{"compound": "orthorhombic Cs2Te2", "space_group": "Pbam, No. 55", "system": "Te-site F (F_Te), in the growth environment that most promotes this defect", "method": "r²SCAN+rVV10 with HSE06 band edges", "E_form at the VBM (q = +1) [eV]": 1.08, "E_form at the VBM (q = 0) [eV]": 1.12, "E_form at the VBM (q = -1) [eV]": 1.91}
{"compound": "hexagonal Ba3N(21-30) slab", "space_group": "P63/mcm, No. 193", "system": "outermost layer a half-occupied layer of N, subsurface Ba", "method": "r²SCAN+rVV10", "workfunction [eV]": 2.59}
{"compound": "tetragonal Sr6Al7O16F", "space_group": "I-42d, No. 122", "system": "Al-site Si (Si_Al), Wyckoff site 16e at 0.02, 0.73, 0.39, growth conditions giving the lowest defect formation energy", "method": "r²SCAN with HSE06 band edges", "E_form at the VBM (q = +1) [eV]": -3.35, "E_form at the VBM (q = 0) [eV]": 1.82, "E_form at the VBM (q = -1) [eV]": 7.29}
{"compound": "AlxB1−xN (x = 0.633)", "space_group": "P63mc, No. 186", "system": "substitutionally disordered alloy", "method": "r2SCAN", "average aluminum–nitrogen nearest-neighbour (NN) separation [Å]": 1.86, "average boron–nitrogen nearest-neighbour (NN) separation [Å]": 1.65}
{"compound": "sapphire (Al2O3)", "system": "Al-site Ge adjacent to Al-site La (Ge_Al–La_Al)", "method": "r2SCAN", "remark": "some electrons of Ge_Al–La_Al(-3) may be the host's own; some electrons of Ge_Al(-3) may be the host's own", "association energy (Ge_Al (q = -3) + La_Al (q = 0) -> (Ge_Al-La_Al) (q = -3), isolated defects minus complex) [eV]": 0.99}
{"compound": "monoclinic C7H6Cl2N4", "space_group": "P21/c, No. 14", "system": "Cl-site Se (Se_Cl), crystallographic site 4e, x/a = 0.39, y/b = 0.1, z/c = 0.78", "method": "r²SCAN+rVV10 with HSE06 band edges", "(+1/0) defect level above the top of the valence band [eV]": 0.69, "donor ionization energy (+1/0) [eV]": 2.96, "acceptor ionization energy (0/-1) [eV]": 2.35, "(0/-1) defect level below the bottom of the conduction band [eV]": 1.29}
{"compound": "Li2SeO4·H2O", "space_group": "P21", "system": "(10-1) surface, ending in H over H, half a plane of O and LiO, from the bulk band edges", "method": "r2SCAN", "ionisation energy [eV]": 7.13}
{"compound": "cubic DyNiBi", "space_group": "F-43m, No. 216", "system": "H interstitial defect (H_i)", "method": "r²SCAN with HSE06 band edges", "remark": "further charges may be stable; 4f levels left out", "(+1/-1) defect level above the top of the valence band [eV]": 0.26, "(+1/-1) defect level below the bottom of the conduction band [eV]": 0.04}
{"compound": "C4H14CdCl4N2", "space_group": "P21/c", "system": "(001) surface, ending in HCl over H, from the bulk band edges", "method": "r²SCAN+rVV10", "electron affinity (EA) [eV]": 3.23}
{"compound": "cubic Sr2CoTaO6", "space_group": "Fm-3m, No. 225", "system": "Ta on the Co site (Ta_Co)", "method": "r²SCAN with HSE06 band edges", "remark": "further charges may be stable", "(+2/+1) defect level above the top of the valence band [eV]": 3.48, "(+2/+1) defect level below the bottom of the conduction band [eV]": 0.50}
{"compound": "monoclinic LiCaGaN2(010) slab", "space_group": "P21/c, No. 14", "system": "outermost layer CaGaN, subsurface LiN", "method": "r2SCAN", "empty surface state depth below EC [eV]": 0.63, "mean tensile surface stress (τ11 + τ22)/2 [N/m]": 0.4}
{"compound": "wurtzstannite Cu2ZnSiSe4", "system": "Cu-site Mg (Mg_Cu), in the growth environment that most promotes this defect", "method": "r²SCAN with HSE06 band edges", "E_form at the VBM (q = +1) [eV]": 0.14, "E_form at the VBM (q = 0) [eV]": 1.80}
{"compound": "monoclinic CaSnSiO5(100) slab", "space_group": "C2/c, No. 15", "system": "outermost layer O, subsurface O and CaSnSiO, from the bulk band edges", "method": "HSE06", "ionisation energy [eV]": 7.96}
{"compound": "monoclinic Mn2Al9(001) slab", "space_group": "P21/c, No. 14", "system": "outermost layer a half-occupied layer of Al, subsurface 3 Al", "method": "r2SCAN", "workfunction [eV]": 4.11}
{"compound": "monoclinic ZrO2", "system": "Zr-site Al adjacent to Zr-site Ta (Al_Zr–Ta_Zr)", "method": "HSE06", "total magnetisation (charge state +1) [μ_B]": 1, "total magnetisation (charge state 0) [μ_B]": 0, "total magnetisation (charge state -1) [μ_B]": 1}
{"compound": "MgIn2SnAs4", "space_group": "I-42m", "system": "In on Mg's site", "method": "DD-RSH-CAM", "(+1/0) defect level above the top of the valence band [eV]": 1.04, "donor ionization energy (+1/0) [eV]": 0.00}
{"compound": "K2NiF4-type Ca2SiO4", "system": "Ca vacancy defect (Vac_Ca)", "method": "r²SCAN with HSE06 band edges", "unpaired electron number in the q = -1 state": 1, "unpaired electron number in the q = -2 state": 0.00}
{"compound": "alpha-La2S3", "system": "Li interstitial defect (Li_i)", "method": "HSE06", "(+1/0) defect level above the top of the valence band [eV]": 1.71, "donor ionization energy (+1/0) [eV]": 0.02}
{"compound": "La6MoO12", "space_group": "R-3", "system": "N on O's site, site 18f at 0.04 0.18 0.89, in the growth that favours it most", "method": "r²SCAN with HSE06 band edges", "E_form at the VBM (q = +3) [eV]": -1.81, "E_form at the VBM (q = +2) [eV]": -0.89, "E_form at the VBM (q = -1) [eV]": 3.95}
{"compound": "tetragonal Pm2Ni3OsGe4", "space_group": "P-4m2, No. 115", "system": "neutral Ni vacancy defect (Vac_Ni), at (0, 0.5, 0.62), Wyckoff 2g, in the Ni-rich regime", "method": "r2SCAN", "ΔEf [eV]": 1.26}
{"compound": "monoclinic Ba3P3N7(100) slab", "space_group": "P2/c, No. 13", "system": "outermost layer a half-occupied layer of Ba, subsurface N, from the bulk band edges", "method": "r2SCAN", "ionisation energy [eV]": 2.66}
{"compound": "delafossite AgInO2", "method": "r2SCAN", "ΔHf [eV/atom]": -1.24}
{"compound": "orthorhombic SrSnO3(011) slab", "space_group": "Imma, No. 74", "system": "outermost layer Sr, subsurface 2 O, from the bulk band edges", "method": "r2SCAN", "ionisation energy [eV]": 5.14, "measured": "SrSnO3 (Pnma): ionisation energy 7.923 eV (film, 11 nm, in situ UPS)"}
{"compound": "ilmenite-type LiNbO3", "space_group": "R-3", "system": "Li on Nb's site", "method": "HSE06", "(-1/-4) defect level above the top of the valence band [eV]": 2.34, "(-1/-4) defect level below the bottom of the conduction band [eV]": 3.16}
{"compound": "rhombohedral Ag2Ta4O11", "space_group": "R-3c, No. 167", "system": "Ta on the Ag site (Ta_Ag)", "method": "DD-RSH-CAM", "(+4/+3) defect level above the top of the valence band [eV]": 3.96, "(+4/+3) defect level below the bottom of the conduction band [eV]": 1.14, "(+3/+2) defect level above the top of the valence band [eV]": 4.84, "(+3/+2) defect level below the bottom of the conduction band [eV]": 0.26}
{"compound": "orthorhombic SrZrO3", "space_group": "Pnma, No. 62", "system": "migration of the O vacancy, ion charge: -2, path: the easiest", "method": "HSE06 on a learned potential's paths", "migration barrier [eV]": 0.55}
{"compound": "tetragonal AgHg2AlS4(001) slab", "space_group": "I-42m, No. 121", "system": "outermost layer a half-occupied layer of Hg, subsurface 2 S, from the bulk band edges", "method": "HSE06", "ionisation energy [eV]": 6.18}
{"compound": "trigonal Ho2CF2(0001) slab", "space_group": "P-3m1, No. 164", "system": "outermost layer F, subsurface Ho", "method": "r2SCAN", "outward displacement of the outermost F atoms relative to the slab centre [Å]": 0.01}
{"compound": "monoclinic BiInS3(001) slab", "space_group": "P21/m, No. 11", "system": "outermost layer S, subsurface Bi", "method": "r²SCAN+rVV10", "surface energy σ [J/m2]": 0.41}
{"compound": "trigonal Ti3TaAl2(11-20) slab", "space_group": "P-3m1, No. 164", "system": "outermost layer Ti3TaAl2, subsurface Ti3TaAl2", "method": "r2SCAN", "mean tensile surface stress (τ11 + τ22)/2 [N/m]": 1.5}
{"compound": "orthorhombic TmPdAl(101) slab", "space_group": "Pnma, No. 62", "system": "outermost layer TmPd, subsurface Tm", "method": "r2SCAN", "outward displacement of the outermost Pd atoms relative to the slab centre [Å]": -0.22, "outward displacement of the outermost Tm atoms relative to the slab centre [Å]": -0.12}
{"compound": "Al2BiAs", "space_group": "I-42d", "system": "(101) surface, ending in half a plane of Bi over Al, from the bulk band edges", "method": "r²SCAN+rVV10", "electron affinity (EA) [eV]": 3.56}